As measured, WSi2 (I4/mmm) has a highest zone-centre phonon of 450 cm⁻¹ (film, Raman scattering). tetragonal WSi₂ (-1% uniaxial strain parallel to [100]) was studied in rev-vdW-DF2 (remark: without LO-TO splitting), where its maximum zone-center phonon frequency (no LO-TO splitting) equals 441 cm⁻¹.
Within PET-MAD-S 1.6 (machine-learned potential), KPb₂PCl₂ in P6̄m2, no. 187 (at p = 8 GPa) (remark: without LO-TO splitting) is found to have a maximum zone-center phonon frequency (no LO-TO splitting) of 277 cm⁻¹.
Pd₃Ag in I4/mmm, no. 139 was studied in DFT (PBEsol) (remark: without LO-TO splitting), where its maximum zone-center phonon frequency (no LO-TO splitting) equals 217 cm⁻¹.
AgPt₃B in P6/mmm, no. 191 was studied in PET-OMat-S (machine-learned potential) (remark: without LO-TO splitting), where its maximum zone-center phonon frequency (no LO-TO splitting) equals 612 cm⁻¹.
Al3GaSe6 in R3 was studied in MACE-MPA-0+D3(BJ) (machine-learned potential) (remark: without LO-TO splitting), where its maximum zone-center phonon frequency (no LO-TO splitting) equals 313 cm⁻¹.
Within GFN1-xTB (tight binding), ordered WTiS₃.₅Se₀.₅ in Cm, no. 8 (remark: without LO-TO splitting) is found to have a maximum zone-center phonon frequency (no LO-TO splitting) of 400 cm⁻¹.
CdZnAsBr in R3m was studied in PBEsol+D3(BJ) (remark: without LO-TO splitting), where its maximum zone-center phonon frequency (no LO-TO splitting) equals 251 cm⁻¹.
ordered W₀.₇₅Mo₀.₂₅TiSi₂ in Pm, no. 6 was studied in SevenNet-l3i5 (machine-learned potential) (remark: without LO-TO splitting), where its maximum zone-center phonon frequency (no LO-TO splitting) equals 462 cm⁻¹.